Simulation summary

germanium monophosphide (GeP) in R-3m, rhombohedral, two-dimensional crystal, 4 layers / MS1 / calculated E_gap: 0.4 eV [measured: bulk GeP (C2/m): band gap = 0.9 eV]
BaZn2Si2 in I4/mmm, tetragonal, (100) face, 4.4 Å film / HSE06 / calculated E_gap: 0.0 eV
Nb2CSb in R-3m, rhombohedral / HSE06 / calculated E_gap: 0.0 eV
Ta4RhSn in I422, tetragonal / optPBE-vdW / calculated E_gap: 0.0 eV
HfTi5In6 in Immm, orthorhombic, (001) face, 12.6 Å film / HSE06 / calculated E_gap: 0.0 eV
K2MnCl4Br2 in I4/mmm, tetragonal, (101) face, 11.3 Å film / HSE06 / calculated E_gap: 1.6 eV
ScAu in Pm-3m, cubic, (110) face, 9.5 Å film / HSEsol / calculated E_gap: 0.0 eV [measured: bulk ScAu (CsCl type, Pm-3m): band gap = 0 eV (a metal, no gap)]
Y3AlSe2, slab model of the (001) surface, about 13 Å thick (on the ordered crystal's own axes), with Sc for the outermost Y / HSE12s / calculated E_gap: 0.0 eV